Calculated properties

We ran r2SCAN+rVV10 on L12 MnPt<sub>3</sub> [Pm-3m] (-1.6% biaxial strain parallel to (110)) and found that its theoretical E<sub>g</sub> is 0.0 eV.

When rhombohedral ordered Ga<sub>0.75</sub>Al<sub>0.25</sub>P<sub>0.5</sub>As<sub>0.5</sub> [R3m] (+3% biaxial strain parallel to (11-20)) is calculated with DD-r2SCANH, the theoretical E<sub>g</sub> is 1.6 eV.

When tetragonal CaCl<sub>2</sub>I<sub>2</sub>Rb<sub>2</sub> [I4/mmm] (P = 1.5 GPa) is calculated with PBEsol, the theoretical E<sub>g</sub> is 4.2 eV.

When trigonal Au<sub>2</sub>InMgZn [P3m1] is calculated with PBEsol, the theoretical E<sub>g</sub> is 0.0 eV.

When orthorhombic scandium disilicide (ScSi<sub>2</sub>) [Cmcm] is calculated with r2SCAN+D3(BJ), the theoretical E<sub>g</sub> is 0.0 eV.

When trigonal barium zinc oxide (BaZnO<sub>2</sub>) [P3<sub>1</sub>21] is calculated with LDA, the theoretical E<sub>g</sub> is 2.3 eV.

When Ti2NbB2 [P4/mbm] is calculated with HSE06, the theoretical E<sub>g</sub> is 0.0 eV.

We ran LDA on AsSeCl [P3m1] (at 3 GPa) and found that its theoretical E<sub>g</sub> is 0.8 eV.

We ran HSE06 on orthorhombic Ag<sub>2</sub>BaS<sub>4</sub>Sn [I222] (-3.6% strain along [010], no Poisson relaxation) and found that its theoretical E<sub>g</sub> is 1.4 eV. Experimentally, unstrained Ag2BaS4Sn (orthorhombic, I222) has a band gap of 1.77 eV (single crystal).

When tetragonal As<sub>2</sub>BeGe [I-42d] is calculated with PBEsol, the theoretical E<sub>g</sub> is 0.5 eV.

We ran LDA (VWN) on BiSeBr [P21/m] (on the lattice of BiTeBr) and found that its theoretical E<sub>g</sub> is 1.1 eV. In experiments on unstrained BiSeBr (Pnma), the optical gap is 1.54 eV (light polarised E perpendicular to c).

When monoclinic ordered InSb<sub>0.25</sub>P<sub>0.75</sub> [Cm] is calculated with r2SCANh, the theoretical E<sub>g</sub> is 0.6 eV.

We ran GAM on rhombohedral Al<sub>7</sub>As<sub>4</sub>P<sub>3</sub> [R3m] and found that its theoretical E<sub>g</sub> is 1.7 eV.

When cubic AgNbNi<sub>4</sub> [F-43m] is calculated with optB88-vdW, the theoretical E<sub>g</sub> is 0.0 eV.

We ran HSE06 on rhombohedral InNZn<sub>2</sub> [R-3m] and found that its theoretical E<sub>g</sub> is 0.0 eV.

We ran WC on tetragonal Cd<sub>2</sub>HfZn<sub>3</sub> [P4/mmm] (lattice fixed to that of Mg<sub>2</sub>HfZn<sub>3</sub>) and found that its theoretical E<sub>g</sub> is 0.0 eV.

We ran HSE06 on trigonal MoN<sub>4</sub>Nb<sub>2</sub>Ti [P3m1] and found that its theoretical E<sub>g</sub> is 0.0 eV.

We ran HSE06 on monoclinic ordered LaP<sub>0.25</sub>As<sub>0.25</sub>Sb<sub>0.5</sub> [P2/m] (+1% strain along [001], no Poisson relaxation) and found that its theoretical E<sub>g</sub> is 0.0 eV.

We ran GW (G₀W₀@HSE06) on Zn2CdHgS3Se [Pm] (+2.4% biaxial strain in the (001) plane) and found that its theoretical E<sub>g</sub> is 1.8 eV.

When tetragonal barium zirconium oxide (BaZrO<sub>3</sub>) [I4/mcm] is calculated with HSE06, the theoretical E<sub>g</sub> is 4.7 eV. When BaZrO3 (cubic perovskite, Pm-3m) is measured, the band gap is 5.3 eV.

We ran HSE12s on HgZnPb2Bi4 [I-4] (on the lattice of HgZnSn2Bi4) and found that its theoretical E<sub>g</sub> is 0.0 eV.

When orthorhombic IrMo<sub>2</sub>Rh [Cmmm] is calculated with HSE06, the theoretical E<sub>g</sub> is 0.0 eV.

We ran HSE06 on monoclinic scandium orthoniobate (ScNbO<sub>4</sub>) [C2/m] (lattice fixed to that of AlNbO<sub>4</sub>) and found that its theoretical E<sub>g</sub> is 5.1 eV. In the lab, unstrained ScNbO4 (monoclinic wolframite-type, P2/c) shows a band gap of 4.8 eV (powder, UV-vis diffuse reflectance).

When orthorhombic discandium trisulfide (Sc<sub>2</sub>S<sub>3</sub>) [Pnma] is calculated with HISS, the theoretical E<sub>g</sub> is 1.2 eV. Measurements on Sc2S3 (Fddd) find a band gap of 2.8 eV.